According to rSCAN, trigonal LaInO3 in No. 156 has a theoretical smallest direct gap of 2.087 eV. According to PBE, tetragonal Ba3HfPb2O9 in No. 123 has a formation energy of -2.2 eV per atom. At the PBEsol level, ZnSiN2 in P3m1 (+1.2% biaxial strain in the (0001) plane) shows a lowest optical phonon at the zone centre (negative if imaginary) of 163.5 cm⁻¹. At the MACE-MPA-0 (machine-learned potential) level, orthorhombic LaSn2 in No. 65 shows a formation energy of -0.7 eV per atom. According to PBE+D3(BJ), ScTe2Sb3Se in R3m has a volume of 28 Å³ per atom. At the LDA level, rhombohedral CeC3O6H3 in No. 160 ((0001)-plane biaxial strain: +2%) shows a density of states within about 0.4 eV of the Fermi level of 0.771 states/eV per atom, a spin polarisation near the Fermi level of 85.41 % and a largest spin moment on one atom of 0.925 μB. According to PBEsol, monoclinic Nb3WO8 in No. 10 has a volume of 11 Å³ per atom. According to PBE, thortveitite-type Y2Si2O7 has a volume of 13 Å³ per atom. Experimentally, Y2Si2O7 (C2/m) has a volume of 12.91 Å³/atom (100 K, diffraction). According to RPBE, a sheet of SnSe has an ionization potential of 4.2 eV. According to LDA, W2NbCN2 in P3m1 (remark: doubtful: it includes the strain energy of another functional's geometry) has a formation energy of -0.7 eV per atom. According to PBEsol, orthorhombic GaAlAsSb in No. 25 (uniaxial strain ε = -0.75% along [100]) has a volume of 26 Å³ per atom. According to MACE-MPA-0 (machine-learned potential), trigonal HgMg3S2Se2 in No. 156 ((11-20)-plane biaxial strain: -2%) has a volume of 26 Å³ per atom. At the PBE+U level, tetragonal Rb3KCr2F12 in No. 115 shows a volume of 18 Å³ per atom. At the LDA level, tetragonal In2GaAs3 in No. 119 shows a formation energy of -0.2 eV per atom. At the GLLB-SC level, orthorhombic Ga2BP3 in No. 44 (at a pressure of 20 GPa) shows a theoretical smallest direct gap of 1.360 eV. At the LDA level, Ga5P2As2Sb in R3m shows a formation energy of -0.3 eV per atom.